Simulation summary

Calculations on a sheet of VNbTe4 with DFT-PBE yield a DOS near E_F (about ±0.2 eV) of 0.650 states/eV per atom, a spin polarisation in the vicinity of the Fermi level of -0.73 % and a maximum local spin moment of 0.866 Bohr magnetons.
Calculations on Co3ZnF8 (P2/m) (uniaxial [010] strain of +1.5%) with DFT-PBE yield a maximum local spin moment of 2.706 Bohr magnetons, a ΔE vs. the undeformed cell of 0.909 meV atom⁻¹ and a σ_uniaxial (tensile > 0) of 1.736 GPa.
Calculations on AlPS4 (I222) (+2.4% (001) biaxial strain) with rev-vdW-DF2 (remark: without LO-TO splitting) yield a highest-frequency Γ mode without LO–TO splitting of 552 1/cm.
With r2SCAN+D3(BJ)-ATM, we obtain for Ta5W2C7 (R-3m) (at 10 GPa) a volume of 10.6 A^3/atom.
Calculations on InBAs2 (P-4m2) (+4.5% (001) biaxial strain) with PET-OMAD-S (machine-learned potential) yield a ΔE vs. the undeformed cell of 24.51 meV atom⁻¹ and an average in-plane stress (tensile positive) of 4.660 GPa.
With DFT-PBE, we obtain for Co4HfZrSi4 (C2/m) a volume of 13.5 A^3/atom.
With PW91, we obtain for Ba2SrSn3O9 (P4/mmm) (remark: doubtful: the gap is so narrow that the bands may be crossed or inverted) a computed smallest direct gap of 0.655 eV.
With hybrid DFT (HSE06), we obtain for InGaAl2N4 (P3m1) a computed smallest direct gap of 2.554 eV.
With DFT-PBE, we obtain for MgCd4Te5 (I-4m2) an electron band mass of 0.09 m₀.
With DFT-PBEsol, we obtain for LaLuO3 (P2_1/m) (-1.2% (100) biaxial strain) a computed energy band gap of 3.94 eV. In experiments on LaLuO3 (Pnma), the optical gap is 5.6 eV (at an unstated temperature, on a single crystal).
Calculations on Ge3Hf3N8 (P-6) (+2% (0001) biaxial strain) with hybrid DFT (HSE06) yield a computed energy band gap of 2.83 eV.
Calculations on NbWS4 (P-6m2) with rev-vdW-DF2 yield a cell parameter a of 3.244 Å, a cell length c of 12.23 Å, a density ρ of 6.035 g/cm³ and an average nearest-neighbor distance ⟨d_NN⟩ of 2.445 Å.